Calculated properties

Hf4CoGa3 (Pmm2, No. 25) by PET-OMat-S (machine-learned potential) (remark: without LO-TO splitting) -> highest-frequency Γ mode without LO–TO splitting 255 1/cm
2H-GaAs by TPSSh -> calculated bandgap 1.18 eV; vs experimental value: GaAs (zincblende, F-43m): band gap = 1.42 eV (300 K, spectroscopic ellipsometry)
Na6AsPS8 (Pm), -2% uniaxial strain along [001] by SG4 -> atomic volume 26.4 Å^3/atom
Cu4P3Te4 (P-1, No. 2) by r²SCAN -> harmonic average of the effective mass of holes over crystal directions 0.583 m₀
BeZn2SeTe2 (P3m1, No. 156) by r²SCAN -> harmonic average of the effective mass of holes over crystal directions 0.279 m₀, Hill shear modulus 31.50 GPa, VRH Young's modulus 79.89 GPa, elastic stiffness constant C11 103.8 GPa, elastic stiffness constant C12 34.99 GPa
Ba2CaB6O12 (R-3, No. 148) by mBJ -> average electron effective mass 0.67 m₀
C11H6ClO3P (P-1, No. 2), at 1.5 GPa by r2SCAN+D3(BJ) -> lattice parameter a 6.652 Å, lattice constant b 8.129 Å, unit cell dimension c 9.720 Å, density 1.884 g/cm^3, average distance from each atom to its closest neighbor 1.247 Å, shortest O–neighbor distance in the first coordination shell 1.201 Å
Ag2MgSiS4 (Pmn21), on the lattice of Ag2CdSiS4 by HSE -> calculated bandgap 2.76 eV
Cu2ZnSiSSe3 (Cm, No. 8), Cm order with 50% unlike pairs by AM05 (remark: doubtful: it includes the strain energy of another functional's geometry) -> E_f -0.33 eV atom⁻¹
In5NAs2Sb2 (R3m) by MACE-MPA-0 (machine-learned potential) -> E_f 0.05 eV atom⁻¹
Ta3N5 (Cmcm), -0.5% biaxial strain in the (100) plane by GGA-PBEsol -> harmonic average of the effective mass of holes over crystal directions 0.533 m₀, energy difference ΔE with respect to the unstrained lattice 0.738 meV atom⁻¹, half-trace of the in-plane stress tensor (compression negative) -1.831 GPa
Hg4SSeTe2 (C2/m, No. 12) by vdW-DF2 -> electronic DOS in a window of about ±0.2 eV centered on the Fermi energy 0.671 states/eV per atom
oxammite (C2H10N2O5), at 2 GPa by r2SCAN+D3(BJ) -> atomic volume 7.4 Å^3/atom; vs experimental value: C2H10N2O5 (P21212) at ambient pressure: volume = 8.30 Å³/atom (diffraction)
V4CrMo (Cmmm) by r²SCAN -> atomic volume 13.3 Å^3/atom
Ti2TaMo5 (P4_2/mmc, No. 131) by EAM (force field) -> bulk modulus K 209 GPa
NpBr3 (P6_3/m, No. 176), +2.4% biaxial strain in the (0001) plane by GGA-PBEsol -> atomic volume 29.2 Å^3/atom; vs experimental value: unstrained NpBr3 (P63/m): volume = 29.73 Å³/atom (diffraction)
Ru2CuAl (P4/mmm, No. 123) by DFT-LDA -> frequency of the lowest Γ-point optical mode (negative values denote imaginary frequencies) 51.98 1/cm
Cu3AuZn (C2/c, No. 15) by r²SCAN -> lattice parameter a 4.555 Å, lattice constant b 13.31 Å, unit cell dimension c 4.579 Å, density 11.44 g/cm^3, average distance from each atom to its closest neighbor 2.595 Å, lattice angle β of the conventional cell 108.7 degrees
HfNi6Ge6 (P6/mmm, No. 191) by GGA-PBEsol -> bulk modulus K 172 GPa
MgGeAs2 (P-4m2, No. 115) by GGA-PBEsol -> elastic Debye temperature θD 250.5 K
U2Ni2In (P4/mbm) by rev-vdW-DF2+SOC -> electronic DOS in a window of about ±0.2 eV centered on the Fermi energy 2.333 states/eV per atom, maximum site-projected spin moment 0.980 Bohr magnetons, maximum absolute m_orb over all atomic sites 1.263 Bohr magnetons
Cs2NaLaF6 (I4/m, No. 87), on the lattice of Rb2NaLaF6 by GGA-PBEsol (remark: doubtful) -> harmonic average of the effective mass of holes over crystal directions 7.076 m₀
SrPd2Si2 (P4/nmm, No. 129) by SCAN+rVV10 -> atomic volume 18.1 Å^3/atom
InAl2GaSb3As (Pm, No. 6), +2% biaxial strain in the (001) plane, other dimensions held by SG4 -> energy difference ΔE with respect to the unstrained lattice 8.470 meV atom⁻¹, half-trace of the in-plane stress tensor (compression negative) 2.307 GPa
Ba2CaRuO6 (I4/m, No. 87) by GGA-PBEsol (remark: not the ground state) -> calculated bandgap 0.00 eV
Cd2Ge2PAs3 (C2, No. 5), on the lattice of Hg2Ge2PAs3 by HSE -> calculated min. direct gap 0.743 eV
rutile NbO2 by vdW-DF-cx -> electronic DOS in a window of about ±0.2 eV centered on the Fermi energy 0.498 states/eV per atom
Al4GaN4As (I-4m2, No. 119), +3% uniaxial strain along [001], other dimensions held by r²SCAN -> calculated bandgap 0.00 eV
SrTiO3 (I4/m, No. 87) by LAK (remark: doubtful) -> average electron effective mass 2.77 m₀; vs experimental value: SrTiO3 (Pm-3m): electron mass = 1.8 mₑ (roughly, a density-of-states mass, at light doping, below 9 K, from the electronic specific heat, on Nb-doped single crystals)
Lu3NiGa2Al3 (P-62m, No. 189) by GGA-PBEsol -> electronic DOS in a window of about ±0.2 eV centered on the Fermi energy 0.272 states/eV per atom
InSc3O6 (Cm, No. 8), on the lattice of InGa3O6 by TPSS -> average electron effective mass 0.70 m₀
Sr2AlBiO6 (I4/m, No. 87) by MS2 (remark: doubtful) -> harmonic average of the effective mass of holes over crystal directions 1.232 m₀